First-principles data

ZrRuNiSi2 (I-4m2) was studied in WC, where its density of states within about 0.2 eV of the Fermi level equals 0.470 states/eV per atom.

Within WC, hexagonal ReB2 (-1% uniaxial deformation along [0001]) is found to have a density of states within about 0.2 eV of the Fermi level of 0.204 states/eV per atom.

L12 ScAl3 (at 20 GPa) was studied in LDA, where its density of states within about 0.2 eV of the Fermi level equals 0.261 states/eV per atom and its mean Fermi velocity equals 8.545 10⁵ m/s.

WC-type WN was studied in PBEsol, where its density of states within about 0.2 eV of the Fermi level equals 0.494 states/eV per atom, its mean Fermi velocity equals 7.260 10⁵ m/s, its shear modulus (Hill average) equals 180.7 GPa, its Young's modulus (Hill average) equals 472.5 GPa, its elastic constant C11 equals 688.9 GPa and its elastic constant C12 equals 213.1 GPa. In experiments on WN (phase not stated), the Young's modulus is 390 GPa (single crystal).

Sc2C (P-3m1) was studied in r2SCAN, where its density of states within about 0.2 eV of the Fermi level equals 0.761 states/eV per atom, its mean Fermi velocity equals 2.226 10⁵ m/s, its Drude plasma energy (mean over directions) equals 2.583 eV, its Drude plasma energy (in the basal plane) equals 2.920 eV, its Drude plasma energy (along c) equals 1.722 eV and its resistivity times mean free path, ρλ (mean over directions) equals 18.91 10⁻¹⁶ Ω m².

Within r2SCAN, Cu2RhAg (P3m1) (in the unit cell of Ru2RhAg) is found to have a density of states within about 0.2 eV of the Fermi level of 0.725 states/eV per atom, a mean Fermi velocity of 4.248 10⁵ m/s, a Drude plasma energy (mean over directions) of 6.460 eV, a Drude plasma energy (in the basal plane) of 7.035 eV, a Drude plasma energy (along c) of 5.118 eV and a resistivity times mean free path, ρλ (mean over directions) of 8.233 10⁻¹⁶ Ω m².

tetragonal ZrH2 (-3.6% uniaxial deformation along [100]) was studied in optB88-vdW, where its density of states within about 0.2 eV of the Fermi level equals 0.317 states/eV per atom, its mean Fermi velocity equals 3.306 10⁵ m/s, its Drude plasma energy (mean over directions) equals 3.354 eV, its resistivity times mean free path, ρλ (mean over directions) equals 17.03 10⁻¹⁶ Ω m², its energy relative to the unstrained cell equals 4.796 meV/atom and its uniaxial stress, positive in tension equals -2.939 GPa.

Within r2SCAN, hexagonal MgB2 (-0.8% uniaxial deformation along [0001]) is found to have a density of states within about 0.2 eV of the Fermi level of 0.218 states/eV per atom, a mean Fermi velocity of 8.770 10⁵ m/s, a Drude plasma energy (mean over directions) of 7.157 eV, a Drude plasma energy (in the basal plane) of 7.247 eV, a Drude plasma energy (along c) of 6.973 eV and a resistivity times mean free path, ρλ (mean over directions) of 9.204 10⁻¹⁶ Ω m². As measured, MgB2 (P6/mmm) has a plasma energy of 6.3 eV (roughly, along c, from the spectral weight below 1.7 eV, at room temperature, by ellipsometry and reflectivity, on a single crystal). As measured, unstrained MgB2 (P6/mmm) has a plasma energy of 6.3 eV (in the basal plane, 295 K, ellipsometry and reflectivity).

cubic TiC (-0.5% uniaxial deformation along [111]) was studied in PBE, where its density of states within about 0.2 eV of the Fermi level equals 0.151 states/eV per atom, its mean Fermi velocity equals 5.588 10⁵ m/s, its Drude plasma energy (mean over directions) equals 3.592 eV, its Drude plasma energy (in the basal plane) equals 3.554 eV, its Drude plasma energy (along c) equals 3.667 eV and its resistivity times mean free path, ρλ (mean over directions) equals 23.44 10⁻¹⁶ Ω m².

LaB6 (Pm-3m) (under biaxial strain of -2.4% in the (001) plane) was studied in WC, where its density of states within about 0.2 eV of the Fermi level equals 0.123 states/eV per atom.

Within PBEsol, hcp Cd is found to have a density of states within about 0.2 eV of the Fermi level of 0.284 states/eV per atom.

hcp Mg was studied in vdW-DF2, where its density of states within about 0.2 eV of the Fermi level equals 0.389 states/eV per atom and its mean Fermi velocity equals 10.35 10⁵ m/s.